We ran revPBE on tetragonal bismuth oxyiodide (P4/nmm, No. 129) (remark: it relaxed far from the starting structure) and found that its V/N is 33.9 A^3/atom. In experiments on it, the volume is 24.34 Å³/atom (295 K, diffraction).
When stannite copper cadmium tin selenide is calculated with r²SCANh, the calculated minimum direct band gap is 0.56 eV. Measurements on it find a band gap of 0.96 eV.
We ran BEEF-vdW on 1T-TiSe2 (P-3m1) (remark: the same as without the splitting, since it is a metal in BEEF-vdW) and found that its highest Γ-point phonon frequency including LO-TO splitting is 281 1/cm.
When CsSbS2 (P21/c, No. 14) is calculated with r²SCAN+rVV10, corrected for spin-orbit coupling, the calculated minimum direct band gap is 2.30 eV.
When CsCl-type thallium chloride is calculated with vdW-DF-cx, the C33 is 47.7 GPa, the C44 is 12.1 GPa and the C66 is 12.1 GPa. Experimentally, it has a C44 of 7.69 GPa (cubic, single crystal, 298 K).
We ran r²SCAN+D3 on δ-molybdenum mononitride (P63mc, No. 186) and found that its shear modulus of a randomly oriented polycrystal is 210 GPa, its polycrystalline elastic modulus E is 529 GPa, its isotropic Poisson's ratio is 0.261, its C11 is 565 GPa, its C12 is 256 GPa and its C13 is 231 GPa. When it is measured, the shear modulus is 190 GPa (ultrasonic sound velocities).
When auricupride (AuCu3) is calculated with DFT-r2SCAN, the cell length a is 3.734 Å. Experiment gives it a = 3.749 Å (AuCu3 I, single crystal, 298 K, X-ray diffraction).
We ran rev-vdW-DF2 on Sn2ZnK2Se6 (P4/ncc, No. 130) and found that its V/N is 29.8 A^3/atom. When it is measured, the volume is 29.55 Å³/atom (293 K, diffraction).
We ran DFT-r2SCAN on PdCrO2 (R-3m) and found that its shear modulus of a randomly oriented polycrystal is 72.2 GPa, its polycrystalline elastic modulus E is 192 GPa, its isotropic Poisson's ratio is 0.331, its C11 is 257 GPa, its C12 is 106 GPa and its C13 is 138 GPa.
We ran G₀W₀@r²SCAN, plus r²SCAN's shift by spin-orbit coupling on scheelite-type strontium molybdate (at the r2SCAN geometry) and found that its calculated E_gap is 6.22 eV.
We ran r²SCAN+D3 on NaInTe2O6 (Pbca, No. 61) and found that its heat of formation is -1.49 eV per atom.
We ran LC-ωPBE on α-Sn2Hg3K2S8 (at the r2SCAN+rVV10 geometry) and found that its calculated minimum direct band gap is 7.85 eV.
When B2 CuY is calculated with PET-MAD (a learned potential that was trained on r²SCAN), at its own relaxed structure and not DFT's, the heat of formation is -0.23 eV per atom. Experiment gives it a formation enthalpy of -39 kJ/mol.
We ran PBEsol with ACBN0's U's on sodium trihydrogen selenite (P21/c, No. 14) (at the r2SCAN geometry) and found that its calculated E_gap is 5.31 eV. Experimentally, it has an optical gap of 4.95 eV (α, single crystal, 293 K, optical absorption edge).
When Ba3MgNb2O9 (P-3m1) is calculated with DFT-PBEsol, the calculated minimum direct band gap is 3.07 eV.
When hcp terbium (P63/mmc, No. 194) is calculated with BEEF-vdW, the cell length a is 3.627 Å and the unit-cell edge length c is 5.674 Å. Experimentally, it has a = 3.592, c = 5.675 Å (hcp, 293 K).